C5FeO5 (C2/c), at 6 GPa by rVV10 => mean atomic volume 12 Å3/atom [measured: C5FeO5 (C2/c) at ambient pressure: volume 16.01 Å³/atom (diffraction)]
calcium silicon nitride (No. 129) by AM05 (remark: doubtful: the gap is so narrow that the bands may be inverted) => directionally averaged hole effective mass (harmonic mean) 0.805 m_0
stannous oxide (No. 31), +1.8% shear strain between [001] and [010] by HSE06+D3(BJ) => calculated direct band gap 2.755 eV, directionally averaged hole effective mass (harmonic mean) 0.661 m_0 [measured: unstrained SnO (P4/nmm): smallest direct gap 2.27 eV]
Rb3FeH6 (No. 225) by hybrid DFT (HSE06) => heat of formation 0.0 eV per atom
SrCuS2 (No. 123) by hybrid DFT (HSE06) => calculated Eg 0.0 eV
chlorine (No. 64), +1.5% uniaxial strain along [100] by G0W0+BSE (remark: doubtful: the cell may not be fully relaxed) => binding energy of the lowest Q = 0 exciton 3.427 eV, first bright exciton energy EX 5.908 eV, index of refraction n at a wavelength of 589 nm accounting for electron-hole attraction 1.606
Pt5PbP (No. 123), +1.2% biaxial strain in the (110) plane by hybrid DFT (HSE06) => density of states N(E) averaged over approximately EF ± 0.2 eV 0.250 states/eV per atom, energy relative to the unstrained structure 5.406 meV/atom, average of the two in-plane principal stresses (tension taken as positive) 4.236 GPa
NdCuGa3 (No. 107) by MACE-MPA-0 (machine-learned potential) => mean atomic volume 19 Å3/atom [measured: volume 18.39 Å³/atom (293 K, diffraction)]